compound & space group & case & experiment & theory & remark & result \\
\hline
ilmenite-type NaMnCl$_{3}$ & - & (11$\bar{2}$0) biaxial strain, ε = +3% & - & r2SCAN+rVV10 & - & largest spin moment on one atom 4.584 μB \\
2H-VSe2 & P63/mmc & - & - & HSE06+D3(BJ) & - & largest spin moment on one atom 1.167 μB \\
RuLaBa$_2$O$_6$ & R-3, No. 148 & uniaxially strained by +1% along [0001] & unstrained RuLaBa2O6 (P-1): ordered moment 1.96 μB (powder, for Ru, neutron diffraction) & r2SCAN+SOC & not the ground state & largest spin moment on one atom 2.087 μB; largest orbital moment on one atom, in size 0.023 μB \\
cadmium mercury manganese sulfide (CdHg$_{2}$MnS$_{4}$) & #8 & - & - & TASK & not the ground state & largest spin moment on one atom 4.526 μB \\
rubidium chromium fluoride (Rb$_{2}$CrF$_{4}$) & #139 & - & - & HSE06 & - & largest spin moment on one atom 3.355 μB \\
Ba$_{2}$CrSbO$_{6}$ & #225 & - & - & r2SCAN+SOC & - & largest spin moment on one atom 2.799 μB; largest orbital moment on one atom, in size 0.034 μB \\
calcium manganese fluoride (CaMnF$_{6}$) & #148 & (0001) biaxial strain, ε = +0.5% & - & HSE06 & - & largest spin moment on one atom 2.645 μB \\
Mn2VO4 & C2/m & - & - & PBEsol+U & not the ground state & largest spin moment on one atom 4.503 μB \\
CdI2-type VI$_{2}$ & - & +1.5% axial strain in the [1$\bar{1}$00] direction & - & r2SCAN+rVV10 & - & largest spin moment on one atom 2.816 μB; energy relative to the unstrained cell 1.224 meV/atom; uniaxial stress, positive in tension 0.820 GPa \\
VMoSe4 & P-6m2 & - & - & PBEsol+SOC & - & largest spin moment on one atom 0.846 μB; largest orbital moment on one atom, in size 0.003 μB \\
Fe$_{2}$P$_{2}$O$_{7}$ & #12 & - & - & HSE06 & - & largest spin moment on one atom 3.730 μB \\
strontium iron oxide (SrFe$_{2}$O$_{6}$) & #162 & cell parameters taken from SrRu$_{2}$O$_{6}$ & - & LDA & - & largest spin moment on one atom 2.202 μB \\
Na2MnSnS4 & I-4 & on the lattice of Na2MnSnSe4 & - & LDA & - & largest spin moment on one atom 4.010 μB \\
potassium lutetium iron oxide (KLu$_{2}$FeO$_{6}$) & #148 & - & - & GGA-PBEsol & - & largest spin moment on one atom 2.264 μB \\
sodium cobalt tin iodide (Na$_{2}$CoSnI$_{6}$) & #146 & - & - & GGA-PBEsol & - & largest spin moment on one atom 1.994 μB \\
Re$_{3}$S$_{3}$SeTe$_{2}$ & #8 & - & - & rVV10 & - & largest spin moment on one atom 0.410 μB \\
cesium copper fluoride (Cs$_{3}$CuF$_{6}$) & #2 & pressure: 2 GPa & - & GGA-PBEsol & - & largest spin moment on one atom 1.115 μB \\
magnesium vanadium iodide (MgVI$_{4}$) & #166 & uniaxial strain ∥ [11$\bar{2}$0]: +3.6%, transverse dimensions constant & - & SCAN+rVV10 & - & largest spin moment on one atom 2.691 μB \\
cesium osmium fluoride (CsOsF$_{6}$) & #166 & - & - & r2SCAN+SOC & - & largest spin moment on one atom 2.212 μB; largest orbital moment on one atom, in size 0.100 μB \\
CaInVF6 & P312 & - & - & WC & - & largest spin moment on one atom 1.807 μB \\
intermetallic Mn$_{2}$CoAl & #216 & (110) biaxial strain, ε = -3% & - & r2SCAN+rVV10 & doubtful: the run may have ended in a false, metastable or unconverged electronic or spin state & largest spin moment on one atom 3.609 μB \\
copper niobium oxide (CuNb$_{2}$O$_{6}$) & #2 & - & - & r²SCAN & not the ground state & largest spin moment on one atom 0.692 μB \\
CoFI & #11 & - & - & HSE06 & - & largest spin moment on one atom 2.699 μB \\
neodymium scandium silicide (NdScSi) & #139 & - & - & GGA-PBEsol & - & largest spin moment on one atom 3.198 μB \\